Calculated properties

At the r2SCAN+rVV10 level, KNaGa2Te4 (C2/c) shows a ΔHf of -0.75 eV per atom. At the r2SCAN+rVV10 level, BaSi2 (#227) shows a ΔHf of -0.04 eV per atom. Measurements on BaSi2 (Pnma) find a formation enthalpy of -140 kJ/mol (powder, Knudsen effusion vapour pressures).